PbSnO2 (space group P4mm), sheet, 3 layers
functional: LDA
remark: doubtful
electron affinity: 5.45 eV

(010) NbV surface (space group Cmmm), 4.6 Å thick film
functional: PBE
work function: 4.42 eV

SnPbSi4Ge6 (space group P1)
functional: PBEsol
density: 5.064 g/cm³
mean distance to the nearest neighbour: 2.432 Å
lattice constant a: 7.046 Å
lattice constant b: 7.059 Å
lattice constant c: 7.065 Å
mean distance from Sn to its 4 nearest neighbours: 2.612 Å

Si3GeO8 (space group P3m1)
functional: SevenNet-l3i5 (machine-learned potential)
remark: doubtful: the cell and its end members may not have kept one structure
energy of mixing from SiO2 and GeO2 in the P63/mmc structure: 8.494 meV/atom

LaCu4Ni (space group Cmmm)
functional: LDA
energy of formation: -0.16 eV/atom
expt.: LaCu4Ni (P6/mmm): formation enthalpy -93.3 kJ/mol (298 K)

Sr2Li2AlSn (space group P6_3mc)
functional: PBEsol
energy of formation: -0.32 eV/atom

YAlSi (space group Cmcm)
functional: r²SCAN
density of states within about 0.4 eV of the Fermi level: 0.276 states/eV per atom

B20 CoGe (space group P213)
functional: WC
remark: doubtful: it includes the strain energy of another functional's geometry
energy of formation: -0.28 eV/atom

Fe3Ni4 (space group R-3m)
functional: MACE-MPA-0 (machine-learned potential)
bulk modulus: 174 GPa

(010) VPtNi surface (space group Imm2), 9.1 Å thick film
functional: PBEsol
work function: 4.66 eV

Ge2SbGaTe5 (space group P3m1), neutral vacant Te site (next to 3 Ga), supercell of 36 atoms
functional: LDA
density of states within about 0.4 eV of the Fermi level: 0.302 states/eV per atom

(110) bcc In surface, 10.8 Å thick film
functional: PET-OMat-S (machine-learned potential)
surface energy: 0.27 J/m2
expt.: In (I4/mmm): mean surface energy 0.6 J/m²

TaNS (space group P4/nmm)
functional: PBEsol
elastic constant C44: 62.14 GPa
Poisson's ratio (Hill average): 0.347
longitudinal speed of sound in a polycrystal: 5.698 km/s
transverse speed of sound in a polycrystal: 2.757 km/s
elastic Debye temperature: 396.8 K

orthorhombic Ba2SiO4 (space group Pnma)
functional: HSE03
theoretical widest gap near the Fermi level: 6.210 eV
theoretical gap between filled and empty levels: 6.210 eV

rock-salt SrSe (space group Fm-3m)
functional: PBEsol
volume: 29.9 Å³/atom
expt.: volume 30.23 Å³/atom (diffraction)

(11-20) GaAl2PAs2 surface (space group P3m1), 7.9 Å thick film
functional: r²SCAN
ionization energy: 5.63 eV

(111) CoCu3 surface (space group Pm-3m), 6.1 Å thick film
functional: PBEsol
density of states within about 0.2 eV of the Fermi level: 1.121 states/eV per atom
spin polarisation near the Fermi level: -75.02 %
largest spin moment on one atom: 1.374 μB

TiS2 (space group P-3m1), nanosheet, 5-layer
functional: optB88-vdW
density of states within about 0.2 eV of the Fermi level: 0.113 states/eV per atom

ThAlPt2 (space group Cmcm)
functional: r²SCAN
remark: doubtful: the cell and its end members may not have kept one structure
energy of mixing from ThPt3 and ThAl3 in the P63/mmc structure: -213.8 meV/atom

AlBN2 (space group P3m1), (11-20) surface, 7.1 Å film
functional: vdW-DF-cx
ionization energy: 5.04 eV

(100) ZrNiSi2 surface (space group Pmn2_1), 7.7 Å thick film
functional: PBE
remark: doubtful: it includes the strain energy of another functional's geometry
surface energy: 1.41 J/m2

GeSi2N4 (space group Pm), C replacing N (site 5 of 8), 1 of 16 replaced
functional: PBE
net spin moment of the cell: 1 μB
largest spin moment on one atom: 0.398 μB

La9Pd4Pt2 (space group P1)
functional: PBE
density of states within about 0.4 eV of the Fermi level: 1.050 states/eV per atom

Zr2N2S (space group P63/mmc), Cl substituting for S, 1 in 6
functional: PBEsol
lattice constant a: 3.603 Å
lattice constant c: 12.76 Å
mean distance from the doped site to its 12 nearest neighbours: 2.989 Å
change in volume per atom: 0.967 %